| Crystal | Symmetry | System | experiment | Method | Remark | Result |
|---|---|---|---|---|---|---|
| Lu<sub>2</sub>ScAlO<sub>6</sub> | C2/m | - | - | DFT (r2SCAN) | - | shortest Lu–X distance (X in the first shell) 2.166 angstrom; largest Lu–ligand distance in the first coordination shell 2.261 angstrom |
| MgPtSi | Pnma | - | - | DFT (PBEsol) | - | formation energy from the elements -0.8 eV/atom |
| WCu<sub>5</sub> | Amm2 | - | - | AM05 | - | DOS within ~0.2 eV of E<sub>F</sub> 0.531 states/eV per atom |
| Si<sub>7</sub>Ge<sub>2</sub>Sn<sub>5</sub> | R3m | -2.4% biaxial strain in the (10-10) plane, other dimensions held | - | DFT (r2SCAN) | - | elastic strain energy 16.77 meV atom⁻¹; average in-plane stress (tensile positive) -4.529 GPa |
| MgAlInPbO6 | R3 | - | - | DFT (PBEsol) | - | formation energy from the elements -2.0 eV/atom |
| Ti<sub>4</sub>TaCrC<sub>4</sub> | P3m1 | - | - | DFT (LDA) | - | magnetic moment 0.0 μB/atom |
| cobalt phosphosulfide | Pca2<sub>1</sub> | - | - | DFT (PBEsol) | - | threshold energy for strong absorption (10 per micrometer) 1.687 eV; 589 nm reflectivity 56.85 %; RI at 589 nm 6.364; RI at 193 nm 1.441; Im(ñ) at 193 nm 2.239 |
| CoMn | P3m1 | +2.4% biaxial strain in the (10-10) plane, other dimensions held | - | DFT (PBEsol) | - | DOS within ~0.2 eV of E<sub>F</sub> 1.365 states/eV per atom; ⟨v<sub>F</sub>⟩ 2.482 10⁵ m/s; near-E<sub>F</sub> spin polarization -8.85 %; highest spin magnetic moment among all atomic sites 1.418 μ_B; elastic strain energy 19.03 meV atom⁻¹; average in-plane stress (tensile positive) 11.81 GPa |
| SbGa<sub>3</sub>Se<sub>6</sub> | P2<sub>1</sub>/m | - | - | r2SCAN+D3(BJ) | - | formation energy from the elements -0.5 eV/atom |
| W<sub>4</sub>Mn<sub>3</sub> | R-3m | - | - | hybrid DFT (HSE06) | - | DOS within ~0.2 eV of E<sub>F</sub> 0.422 states/eV per atom; near-E<sub>F</sub> spin polarization -17.26 %; highest spin magnetic moment among all atomic sites 3.962 μ_B |
| Ag<sub>3</sub>VSe<sub>4</sub> | P-43m | - | - | SevenNet-l3i5 (machine-learned potential) | - | mean atomic volume 31 A^3/atom |
| Sc<sub>3</sub>Mn<sub>2</sub>Ag | P4/mmm | - | - | hybrid DFT (HSE06) | doubtful: it relaxed to a cell whose proportions differ from the given one's by over 8% | DOS within ~0.2 eV of E<sub>F</sub> 0.635 states/eV per atom; near-E<sub>F</sub> spin polarization -7.89 %; highest spin magnetic moment among all atomic sites 4.429 μ_B |
| LaBiO<sub>3</sub> | P-3m1 | - | - | rSCAN | - | average electron effective mass 0.86 m₀ |
| Ta5W3 | Im-3m | - | - | r2SCAN+D3(BJ)+SOC | - | mean atomic volume 17 A^3/atom |
| Y3Ni4Ge4 | Immm | - | - | DFT (r2SCAN) | - | incompressibility 122 GPa |
| Mg2GeO4 | C2/m | - | Mg2GeO4 (spinel, Fd-3m): optical gap = 5.1 eV (film, spectroscopic ellipsometry) | hybrid DFT (HSE06) | - | calculated energy gap 4.9 eV |
| FeGaAl | P4<sub>2</sub>/mmc | - | - | LAK | not the ground state; doubtful: it includes the strain energy of another functional's geometry | formation energy from the elements 0.0 eV/atom |
| Ti<sub>3</sub>NbC<sub>2</sub>N<sub>2</sub> | R3m | -3% uniaxial strain along [11-20] | - | DFT (PBEsol) | - | DOS within ~0.2 eV of E<sub>F</sub> 0.356 states/eV per atom; elastic strain energy 13.41 meV atom⁻¹; longitudinal stress in uniaxial tension (+) or compression (−) -14.64 GPa |
| LiSmPd<sub>2</sub>P<sub>2</sub> | P-3m1 | - | - | PBEsol+DMFT | - | largest persistent d-electron local moment in the paramagnet 0.028 μ_B; largest unscreened (instantaneous) d-shell local moment 0.761 μ_B; quasiparticle mass renormalisation 1.018 |
| Mg<sub>4</sub>P<sub>2</sub>ClI | R-3m | - | - | DFT (PBEsol) | - | mean atomic volume 21 A^3/atom |
| AuCu<sub>3</sub> | Pmm2 | - | AuCu3 (Pm-3m): formation enthalpy = -0.074 eV/atom (320 K) | DFT (PBEsol) | - | formation energy from the elements 0.0 eV/atom |
| C14H14N4O4 | P-1 | at 2 GPa | C14H14N4O4 (P-1) at ambient pressure: volume = 9.93 Å³/atom (298 K, diffraction) | r2SCAN+rVV10 | - | mean atomic volume 8 A^3/atom |
| Fr2NaLiS2 | P-4m2 | - | - | PET-MAD-S 1.6 (machine-learned potential) | - | Voigt–Reuss–Hill shear modulus 6.55 GPa; VRH-averaged elastic modulus E 16.39 GPa; elastic tensor component C<sub>11</sub> 35.55 GPa; elastic tensor component C<sub>12</sub> 9.48 GPa; elastic tensor component C<sub>13</sub> 12.10 GPa; elastic tensor component C<sub>33</sub> 8.12 GPa |
| Ga<sub>2</sub>AlAs<sub>3</sub> | C222 | - | - | GAM | - | calculated direct gap E<sub>g</sub>,dir 0.540 eV |
| gallium dibromide | P-3m1 | - | GaBr2 (phase not stated): density = 3.471 g/cm³ | r2SCAN+rVV10 | - | ρ 4.801 g/cc; average nearest-neighbor distance 2.736 angstrom; cell length a 3.806 angstrom; cell parameter along the c axis 6.330 angstrom; minimum Ga–neighbor distance d<sub>min</sub> 2.736 angstrom |
| CaHOBr | P63mc | - | - | hybrid DFT (HSE06) | - | average electron effective mass 0.35 m₀ |
| H<sub>4</sub>NiO<sub>2</sub>I<sub>2</sub> | Pmna | at 2.5 GPa | - | revM06 | - | threshold energy for strong absorption (10 per micrometer) 5.564 eV; 589 nm reflectivity 9.472 %; RI at 589 nm 1.889; Im(ñ) at 589 nm 0.000; Im(ñ) at 193 nm 0.760 |
| LiSc<sub>2</sub>OsO<sub>6</sub> | P2<sub>1</sub>/c | +1.5% biaxial strain in the (001) plane | - | hybrid DFT (HSE06) | - | magnetic moment 0.3 μB/atom |
| Mn<sub>7</sub>Co | R-3m | - | - | DFT (r2SCAN) | - | magnetic moment 3.5 μB/atom |
| NiIn2O4 | Fd-3m | spins ferromagnetic | - | BLYP | - | DOS within ~0.4 eV of E<sub>F</sub> 0.454 states/eV per atom; near-E<sub>F</sub> spin polarization -99.38 %; highest spin magnetic moment among all atomic sites 1.587 μ_B |
| CaInAsS | R3m | - | - | B1WC | - | calculated direct gap E<sub>g</sub>,dir 1.375 eV |
| Ga<sub>6</sub>P<sub>2</sub>AsSb<sub>3</sub> | P3m1 | - | - | rSCAN | doubtful: the cell isn't fully relaxed | mean atomic volume 25 A^3/atom |